DFT results

Calculations on BeAl2S4 (Fd-3m, cubic) (temperature: 300) with Boltzmann equation in r2SCAN yield a r²SCAN-calculated mean κ_ph at 300 K of 14.3 W/m·K, a r2SCAN BTE phonon thermal conductivity κ_ph in the direction of poorest heat conduction at 300 K of 14.25 W/m·K, a κ_L,max/κ_L,min at 300 K (r2SCAN, BTE) of 1.00, a r2SCAN Boltzmann-equation mean phonon linewidth relative to frequency at 300 K of 0.91 % and a ratio of coherence conductivity κ_c to total lattice thermal conductivity κ_L at 300 K (BTE with the r2SCAN functional) of 3.79 %.

Calculations on CsSnSb(001) surface (Pnma, orthorhombic) with DFT (r2SCAN) yield a surface formation energy of 0.13 J m-2.

Calculations on Zn2InSbO6 (R3, rhombohedral) (temperature: 300, bands: hse06, carriers: electrons, doping: 19) with strained cells' stresses (r2SCAN) yield a P-wave modulus M as provided to AMSET of 242 GPa.

Calculations on Ba3Bi4 (Fdd2) with hybrid DFT (HSE06) yield a calculated lowest direct bandgap of 0.62 eV.

Experimentally, GeO2 (P42/mnm) has a thermal conductivity of 52.9 W/(m K) (film, 1100 nm, along c, 300 K, time-domain thermoreflectance). With DFT (r2SCAN), we obtain for α-PbO2-type GeO2 (Pbcn) (temperature: 300, grain: 20) a lattice thermal conductivity along [001] at 300 K obtained by solving the BTE with r2SCAN force constants of 31.29 W/m·K.

Calculations on TiGeVO6 (P42nm, tetragonal) with r2SCAN+U with the gap of HSE06, with independent particles yield a thin-film extinction coefficient (k) at λ = 193 nm of 1.21 and a film refractive index at 193 nm of 2.19.

With hybrid DFT (HSE06), we obtain for HgGaAlSiAs4 (Pc, monoclinic) a calculated band-gap energy of 1.44 eV.

Calculations on LaAuO2 (R-3m, rhombohedral) (wavelength: 193) with hybrid DFT (HSE06) yield a HSE06 refractive index at 193 nm of 2.04 and a HSE06 birefringence at 193 nm of 0.737.

Calculations on MoO3 (molybdenum(VI) oxide) (C2, monoclinic) with r2SCAN+U yield a net magnetization of 0.00 Bohr magnetons per atom.

Calculations on ScPSe4 (C2/m, monoclinic) with HSEsol yield a formation energy per atom of -0.87 eV/atom.

With DFT (r2SCAN), we obtain for Zr5TaN5H2 (R3m) a modulus of rigidity of 116 GPa and a Young modulus of 300 GPa.

Experiment gives InTe (Fm-3m) an electron–phonon coupling constant of 0.63 (cubic rocksalt, by McMillan's formula, specific heat with McMillan formula). With Eliashberg theory (on r2SCAN's linear response, with PBEsol's spin-orbit correction), we obtain for InTe (Fm-3m) (spin-orbit: if heavy) a T_c (iso. Eliashberg, r2SCAN, incl. any SOC correction) of 3.3 K, a superconducting transition temperature from anisotropic Eliashberg theory in r2SCAN, including any correction for spin-orbit coupling of 3.3 K, an electron-phonon coupling constant of 0.78, a logarithmic average phonon frequency ω_log of 8.2 meV, a linear specific heat coefficient γ_el (r2SCAN, incl. any SOC correction) of 3.71 mJ/(mol K²) and an intrinsic London penetration depth from r²SCAN, with any correction for spin-orbit coupling of 40 nm.